Calculated properties

r2SCAN meta-GGA gives NbW4Mo (space group Amm2) an atomic volume of 16.1 A^3/atom.
SOGGA gives orthorhombic ordered Ba₀.₅Sr₀.₅Cd₂ZnAg (space group Amm2, no. 38) an atomic volume of 23.6 A^3/atom.
vdW-DF-cx predicts that Ti2NbNi (space group P4/mmm) has an atomic volume of 15.0 A^3/atom.
PBEsol+D3 gives Li3Sb (space group Fm-3m) an atomic volume of 16.5 A^3/atom. Experiment gives it a volume of 17.64 Å³/atom (diffraction).